At the r2SCAN+D3(BJ) level, AuCN (R3m) shows a m_h* (harmonic average over directions) of 1.370 m₀, an elastic stiffness coefficient c11 of 20.41 GPa, an elastic stiffness coefficient c12 of 7.46 GPa, an elastic stiffness coefficient c13 of 9.00 GPa and an elastic stiffness coefficient c33 of 701.4 GPa.

According to DFT-r2SCAN, GaCuMg6 (Amm2) (+1.5% shear strain between [100] and [010]) has a ⟨d_NN⟩ of 2.938 Å, a minimum first-shell coordination distance d_min of Ga of 2.954 Å and a largest Ga–ligand distance in the first coordination shell of 3.119 Å.

According to mBEEF, Fe10Ga5Si (Immm) has a DOS within ~0.4 eV of E_F of 0.636 states/eV per atom, a spin polarization near E_F of -39.72 % and a largest on-site spin moment of 2.683 Bohr magnetons.

According to DFT-PBEsol, Ag2Pt5Zr (I4/mmm) (on the lattice of ZrPt5Cu2) has a DOS within ~0.2 eV of E_F of 0.504 states/eV per atom, an isotropic shear modulus μ (Hill approximation) of 99.27 GPa, a polycrystalline Young's modulus (Hill) of 270.2 GPa, an elastic stiffness coefficient c11 of 433.6 GPa, an elastic stiffness coefficient c12 of 215.3 GPa and an elastic stiffness coefficient c13 of 310.9 GPa.

At the PET-OMat-S (machine-learned potential) level, IrMn (P4/mmm) (+1% biaxial strain in the (001) plane) shows a cell volume per atom of 13.5 A^3/atom. Measurements on unstrained IrMn (P4/mmm) find a volume of 13.53 Å³/atom (diffraction).

At the PBEsol+DMFT level, Ni6HfGe6 (P6/mmm) shows a largest screened d-shell local moment in the paramagnetic phase of 0.061 Bohr magnetons, a maximum equal-time d-shell moment of 0.986 Bohr magnetons and a QP mass enhancement of 1.203.

At the DFT-PBEsol level, Ag4NiIn3 (P2/m) (+2% biaxial strain in the (100) plane) shows a cell volume per atom of 18.3 A^3/atom.

At the HLE17 level, H5NCl2 (Imm2) (+3.6% shear strain between [010] and [001]) (remark: doubtful) shows a m_h* (harmonic average over directions) of 5.312 m₀.

At the DFT (LDA) level, B2 RuV (Pm-3m) shows a cell volume per atom of 12.8 A^3/atom. Experiment gives RuV (Pm-3m) a volume of 13.50 Å³/atom (diffraction).

At the HSEsol level, CH3Br (Cmc21) shows a calculated electronic band gap of 5.92 eV.

At the rev-vdW-DF2 level, TaRe2S3Se3 (Cm) shows a DOS within ~0.2 eV of E_F of 0.420 states/eV per atom.

At the DFT-r2SCAN level, PdNi2Zr5 (P-4m2) shows a DOS within ~0.2 eV of E_F of 0.843 states/eV per atom.